Computed values

We ran DFT-PBEsol on NbO2 (space group C2/m) and found that its density of states within about 0.4 eV of the Fermi level is 0.311 states/eV per atom, its shear modulus (Hill average) is 46.47 GPa, its Young's modulus (Hill average) is 128.2 GPa, its energy relative to the I41/a structure is 35.10 meV/atom, its Poisson's ratio (Hill average) is 0.380 and its longitudinal speed of sound in a polycrystal is 6.798 km/s. When NbO2 (tetragonal, I41/a) is measured, the shear modulus is 97.19 GPa (296 K, Hill average from single-crystal constants, ultrasonic pulse), the Poisson's ratio is 0.319 (296 K, Hill average from single-crystal constants, ultrasonic pulse) and the longitudinal speed of sound is 7.832 km/s (296 K, Hill average from single-crystal constants, ultrasonic pulse).

We ran DFT-PBEsol on ZnSnH6 (space group R-3) and found that its energy of formation is 0.29 eV per atom.

When MgCd3Zr4Bi4 (space group Amm2) is calculated with PET-OMat-S (machine-learned potential), the lowest optical phonon at the zone centre (negative if imaginary) is 43.55 cm⁻¹.

When ZrS$_{2}$Br$_{2}$ (space group C2/m) is calculated with rev-vdW-DF2, the hole mass (harmonic mean over directions) is 2.235 m_e.

When W2S3Se (space group R3m) (R3m order with 15% unlike pairs) is calculated with PET-OMAD-S+D3(BJ) (machine-learned potential), the energy relative to the R3m order with 20% unlike pairs is 2.199 meV/atom.

We ran r2SCAN+rVV10 on Si$_{3}$H$_{12}$AlN (space group R3m) and found that its density is 1.169 g/cm³, its mean distance to the nearest neighbour is 1.528 Å, its lattice constant a is 10.03 Å, its lattice constant c is 6.713 Å and its mean distance from the Si site to its 3 nearest neighbours is 1.478 Å.

We ran hybrid DFT (HSE06) on AlIn$_{2}$N$_{2}$P (space group P3m1) (sheared by +2.25% between the [11$\bar{2}$0] and [1$\bar{1}$00] axes) and found that its calculated band gap is 0.00 eV.

When Sr2Ca4SeTe5 (space group C2/m) (-1% uniaxial strain along [010]) is calculated with hybrid DFT (HSE06), the lattice constant a is 7.876 Å, the lattice constant b is 13.48 Å, the lattice constant c is 7.871 Å, the density is 4.429 g/cm³, the mean distance to the nearest neighbour is 3.136 Å and the shortest distance from Te to its first shell of neighbours is 3.154 Å.

When Co$_{5}$Ni$_{7}$ (space group Cmmm) is calculated with DFT-PBEsol, the lowest optical phonon at the zone centre (negative if imaginary) is 120.7 cm⁻¹.

We ran PET-MAD-S 1.6 (machine-learned potential) on WNb$_{2}$Pt (space group Amm2) and found that its volume is 16.8 Å³ per atom.

We ran BLYP on TaRuCu$_{3}$Pt (space group Cm) (Cm site ordering, fraction of unlike pairs = 33%) and found that its density of states within about 0.4 eV of the Fermi level is 0.630 states/eV per atom.

When TaCo$_{8}$ (space group I4/mmm) (ferromagnetic) is calculated with hybrid DFT (HSE06), the net moment is 1.43 μB per atom.

We ran DFT-PBEsol on ScMnPt$_{4}$ (space group F$\bar{4}$3m) and found that its volume is 16.7 Å³ per atom.

We ran hybrid DFT (HSE06) on TiCr$_{2}$MnO$_{8}$ (space group Cm) and found that its largest spin moment on one atom is 2.635 μB.

We ran DFT-PBEsol on a sheet of PbI2 (+1% biaxial strain in its plane) and found that its ionization potential is 6.37 eV.

We ran MACE-MPA-0 (machine-learned potential) on Ca$_{3}$Fe$_{2}$O$_{5}$F$_{2}$ (space group I4/mmm) and found that its shear modulus (Hill average) is 20.80 GPa, its Young's modulus (Hill average) is 58.94 GPa, its elastic constant C11 is 169.3 GPa, its elastic constant C12 is 117.1 GPa, its elastic constant C13 is 84.04 GPa and its elastic constant C33 is 158.3 GPa.

We ran DFT (LDA) on Hf2Ru3N5 (space group I4/mmm) and found that its density of states within about 0.2 eV of the Fermi level is 0.673 states/eV per atom and its spin polarisation near the Fermi level is 2.56 %.

We ran MACE-MPA-0 (machine-learned potential) on Ca$_{2}$SnO$_{4}$ (space group Fddd) and found that its volume is 15.9 Å³ per atom. As measured, Ca2SnO4 (Pbam) has a volume of 13.02 Å³/atom (diffraction).

We ran DFT-PBEsol on MoMnRuZn (space group F-43m) (on the lattice of MoMnFeZn) and found that its net moment is 0.19 μB per atom.

We ran r2SCAN+rVV10 on IrCoRhAl$_{4}$ (space group Amm2) (+2% isotropic strain within the (001) plane) and found that its density of states within about 0.2 eV of the Fermi level is 0.413 states/eV per atom, its energy relative to the unstrained cell is 12.24 meV/atom and its mean in-plane stress, positive in tension is 6.686 GPa.

When SmAg2Ge2 (space group I4/mmm) (under biaxial strain of +1% in the (001) plane) is calculated with mTASK, the net moment is 1.15 μB per atom.

We ran hybrid DFT (HSE06) on LiTlO (space group Pmmn) (remark: without LO-TO splitting) and found that its top optical phonon is 579 cm⁻¹.

When SrMnSn (space group P4/nmm) (at 1.5 GPa) is calculated with DFT-PBEsol, the largest spin moment on one atom is 3.567 μB.

When YNi4B (space group P6/mmm) (at 5 GPa) is calculated with DFT (r2SCAN), the density of states within about 0.4 eV of the Fermi level is 0.534 states/eV per atom.